First-principles data

Formula  Space group  Case  expt.  Functional  Remark  Result
KV$_2$O$_4$(IO$_3$)$_3$  Ima2, No. 46  -  volume 15.30 Å³/atom (293 K, diffraction)  PBE  -  cell volume per atom 16.0 Å³ per atom
Na$_2$SrGeS$_4$  R3c, No. 161  -  band gap 3.8 eV (powder, optical absorption edge)  HSE06  -  calculated direct gap E$_g$^dir 3.82 eV
goslarite (ZnSO$_4$·7H$_2$O)  -  -  -  optB88-vdW  -  K$_0$ 29 GPa
Ba2SmInTe5  Cmc21  on the r2SCAN+rVV10 structure  -  LC-ωPBE  4f levels left out  calculated direct gap E$_g$^dir 5.59 eV
beryllium silicate  R$\bar{3}$, No. 148  -  static permittivity 6.22  HSEsol  -  static k value 5.8
CsYTe3O8  R-3  -  -  HSE06  -  calculated direct gap E$_g$^dir 4.78 eV
fluorite cadmium fluoride  -  -  formation enthalpy -700.4 kJ/mol (C1 (fluorite), 298.15 K)  HSE06+D3  -  formation energy -2.31 eV per atom
D03-ordered triiron aluminide  -  -  formation enthalpy -78 kJ/mol (assessed experimental data)  PBE+D3  -  formation energy -0.21 eV per atom
bismuth telluroiodide  P3m1, No. 156  -  a = 4.31, c = 6.83 Å (CdI2 type (C6))  AM05  it relaxed far from the starting structure  length of lattice vector a 4.367 angstrom; lattice constant c 10.385 angstrom
L12 ZrRh$_3$  -  -  -  PBE0  -  effective isotropic shear modulus μ 137 GPa; isotropic Young's modulus 346 GPa; ν$_{iso}$ 0.259; elastic constant C$_{11}$ 377 GPa; elastic constant C$_{12}$ 171 GPa; elastic constant C$_{13}$ 171 GPa
rutile titanium dioxide  P4$_2$/mnm, No. 136  -  bulk modulus 210 GPa (rutile, 298 K)  HSE06+D3  -  K$_0$ 255 GPa
zinc-blende gallium phosphide  -  geometry optimized with r2SCAN  band gap 2.3 eV (p-type)  DD-RSH-CAM with spin-orbit coupling  -  calculated VBM–CBM gap 2.29 eV
rock-salt lanthanum antimonide  -  -  band gap 0 eV (NaCl type, a metal, no gap)  HSE06  -  calculated VBM–CBM gap 0.00 eV
1T-palladium ditelluride  -  -  formation enthalpy -75.75 kJ/mol (298.15 K, solution calorimetry)  PBE+D3  -  formation energy -0.35 eV per atom
rhenium trichloride  R$\bar{3}$m, No. 166  -  volume 26.13 Å³/atom (diffraction)  PET-MAD (a learned potential that was trained on r2SCAN), at its own relaxed structure and not DFT's  -  cell volume per atom 27.1 Å³ per atom
chromium tetraphosphide  C2/c, No. 15  -  -  HSEsol  -  calculated VBM–CBM gap 0.83 eV
rhombohedral praseodymium aluminate  -  -  a = 5.334, c = 12.97 Å  r2SCAN+D4  -  length of lattice vector a 5.341 angstrom; lattice constant c 12.967 angstrom
rutile germania  P4$_2$/mnm, No. 136  -  a = 4.403, c = 2.866 Å (rutile)  BEEF-vdW  -  length of lattice vector a 4.493 angstrom; lattice constant c 2.910 angstrom
rock-salt KCl  Fm-3m  -  static permittivity 4.68 (temperature doubtful, printed as about 20 K)  PBE  -  static k value 5.6
schafarzikite (FeSb$_2$O$_4$)  -  -  highest zone-centre phonon 709 cm⁻¹ (polarised Raman)  vdW-DF-cx  without LO-TO splitting  highest optical phonon frequency at Γ 632 cm^-1
cubic iron(II) disulfide  -  -  a = 5.417 Å (X-ray diffraction)  LDA  -  length of lattice vector a 5.284 angstrom
manganese orthosilicate olivine  -  -  shear modulus 54.6 GPa (ultrasonic resonance), Poisson's ratio 0.315 (300 K, isotropic aggregate average, from elastic constants)  BEEF-vdW  -  effective isotropic shear modulus μ 41.4 GPa; isotropic Young's modulus 110 GPa; ν$_{iso}$ 0.331; elastic constant C$_{11}$ 138 GPa; elastic constant C$_{12}$ 79.1 GPa; elastic constant C$_{13}$ 71.0 GPa
D023 ZrAl3  I4/mmm  -  formation enthalpy -206 kJ/mol (at 298 K, by solution calorimetry)  LDA  -  formation energy -0.51 eV per atom
Fe$_2$Ge$_3$  P$\bar{4}$c2, No. 116  -  -  PBE0  -  calculated direct gap E$_g$^dir 0.45 eV
löllingite-type ruthenium diarsenide  -  -  a = 5.41, b = 6.17 Å (on the paper's own axes)  r2SCAN+D3  -  length of lattice vector a 5.415 angstrom; b 6.175 angstrom; lattice constant c 2.981 angstrom
orthorhombic calcium metagermanate perovskite  -  -  shear modulus 109 GPa (perovskite, isotropic aggregate)  optB86b-vdW  -  effective isotropic shear modulus μ 105 GPa; isotropic Young's modulus 262 GPa; ν$_{iso}$ 0.253; elastic constant C$_{11}$ 300 GPa; elastic constant C$_{12}$ 111 GPa; elastic constant C$_{13}$ 105 GPa
Cu2ZnSnSe4  I-42m  -  Cu2ZnSnSe4 (I-4): band gap 0.98 eV (powder, diffuse reflectance)  r2SCANh  -  calculated VBM–CBM gap 0.56 eV
triclinic silver dimolybdate  -  -  static permittivity 13.3 (ceramic, microwave, sintered at 460 C)  PBE0  it relaxed far from the starting structure  static k value 14.5
rock-salt magnesium sulfide  -  -  -  vdW-DF2  -  calculated VBM–CBM gap 2.69 eV
Re2P  Pnma  -  -  HSE06, corrected for spin-orbit coupling  -  formation energy -0.36 eV per atom
cubic lutetia  -  -  -  r²SCAN  -  elastic constant C$_{33}$ 248 GPa; elastic constant C$_{44}$ 83.3 GPa; elastic constant C$_{66}$ 83.3 GPa
Tl2Hg3Se4  C2/c  -  -  r2SCAN+rVV10  -  length of lattice vector a 12.010 angstrom; b 6.972 angstrom; lattice constant c 13.282 angstrom; beta 116.20 deg